Computed values

DFT-r2SCAN run on rs-GaN with 4.17 cation% Sb, cell and ions relaxed to zero stress, single Ga46Sb2N48 SQS cell (remark: not checked against measurements; an electronic state is unsure) finished: unit-cell dimension a = 4.260 Å
DFT-r2SCAN run on ditantalum boride (Ta2B) in I4/mcm (remark: the lattice has imaginary phonons at 295 K in one or more functionals) finished: length of lattice vector a = 5.786 Å, lattice constant c = 4.864 Å [experiment: a = 5.778 Å (tetragonal)]
DFT-r2SCAN run on Ge3PdSr in I4mm finished: length of lattice vector a = 4.488 Å, lattice constant c = 10.255 Å [experiment: a = 4.468 Å (X-ray powder diffraction)]
DFT-HSE06 run on wurtzite Ga0.75Sc0.25N with B on 4.17% of the cation sites, stress-free, one quasi-random Ga34Sc12B2N48 cell (remark: not checked against measurements) finished: unit-cell dimension a = 3.248 Å, c = 5.152 Å